DFT results

HfSiO$_4$ (hafnium orthosilicate) [Cmmm, #65] | revPBE (remark: without LO-TO splitting) | maximum zone-center phonon frequency (no LO-TO splitting): 824 1/cm [measured: HfSiO4 (I41/amd): highest zone-centre phonon = 1022 cm⁻¹ (powder, Raman spectroscopy)]
α-germanium monotelluride [R3m, #160], under 6 GPa pressure | r2SCAN | relative volume variation: -12.02 %
SnHgLu [F-43m, #216] | PBEsol | electronic DOS in a window of about ±0.2 eV centered on the Fermi energy: 0.604 states/eV per atom | average electron speed at the Fermi level: 6.093 10⁵ m/s | arithmetic mean of the Voigt and Reuss shear moduli: 2.14 GPa | isotropic Young's modulus in the Voigt–Reuss–Hill (VRH) scheme: 6.35 GPa | single-crystal elastic constant C11: 68.91 GPa | single-crystal elastic constant C12: 61.74 GPa
HfPtSi [F-43m] | rVV10 | softest optical mode frequency at q = 0 (negative if unstable): 174.8 1/cm
Co$_{10}$LaGd [Pmmm, #47] | PBE+U | maximum site-projected spin moment: 7.050 μ_B
ZnMg$_5$O$_6$ [C2/m, #12], biaxially strained by +1.2% in the (001) plane | PBEsol | length of lattice vector a: 15.69 Å | b-axis lattice constant: 3.022 Å | unit-cell parameter c: 5.144 Å | theoretical density: 4.100 g/cm^3 | ⟨d$_{NN}$⟩: 2.090 Å | smallest first-neighbour distance of magnesium: 2.086 Å
α-iron trifluoride, biaxially strained by +3% in the (0001) plane, cell otherwise fixed | PBE+U | net spin moment: 0.00 μB per atom
Mn (manganese metal) [Fm-3m, #225] | LDA | electronic DOS in a window of about ±0.2 eV centered on the Fermi energy: 1.393 states/eV per atom | average electron speed at the Fermi level: 4.303 10⁵ m/s | arithmetic mean of the Voigt and Reuss shear moduli: 148.2 GPa | isotropic Young's modulus in the Voigt–Reuss–Hill (VRH) scheme: 389.2 GPa | single-crystal elastic constant C11: 474.5 GPa | single-crystal elastic constant C12: 283.9 GPa [measured: Mn (I-43m): shear modulus = 79.4 GPa; Mn (cubic): Young's modulus = 198 GPa]
Ti$_7$ZrN$_8$ [C2/m, #12], biaxially strained by +1% in the (001) plane, cell otherwise fixed | vdW-DF-C09 | electronic DOS in a window of about ±0.4 eV centered on the Fermi energy: 0.403 states/eV per atom
Pb [Im-3m] | PBE | cell volume per atom: 32.9 Å³ per atom [measured: Pb (Fm-3m): volume = 30.32 Å³/atom (diffraction)]
In$_3$Cu$_4$ScO$_8$ [C2/m, #12], biaxially strained by -0.8% in the (001) plane | MACE-MPA-0 (machine-learned potential) | strain energy: 1.101 meV per atom | mean in-plane stress (negative in compression): -1.574 GPa
Nb$_3$HfSi$_3$Ge [Pm, #6], uniaxial strain ε = -0.5% along [010] | WC | electronic DOS in a window of about ±0.2 eV centered on the Fermi energy: 0.574 states/eV per atom